Calculations on HfPd2In (space group P4/mmm) (-1.5% [100] uniaxial strain) with DFT-PBEsol (remark: without LO-TO splitting) yield a highest phonon wavenumber at q = 0 (without LO–TO splitting) of 164 cm^-1.
With DFT-PBEsol, we obtain for Mg2SiGeP2As2 (space group C2) (C2 order with 50% unlike pairs) a mean atomic volume of 22.7 A^3/atom.
Calculations on C7H3F2N (space group P21/m) (at a pressure of 1.5 GPa) with PET-OMat-S+D3(BJ) (machine-learned potential) yield a mean atomic volume of 10.6 A^3/atom. As measured, C7H3F2N (P21/m) at ambient pressure has a volume of 11.80 Å³/atom (172 K, diffraction).
With HSE06+D3, we obtain for ZrTeSe4 (space group C2/m) ((100) plane strained biaxially by +3%, remaining dimensions unchanged) a mean NN distance of 2.733 angstrom, a shortest Te–X distance (X in the first shell) of 2.785 angstrom and a maximum first-shell bond length around tellurium of 2.793 angstrom.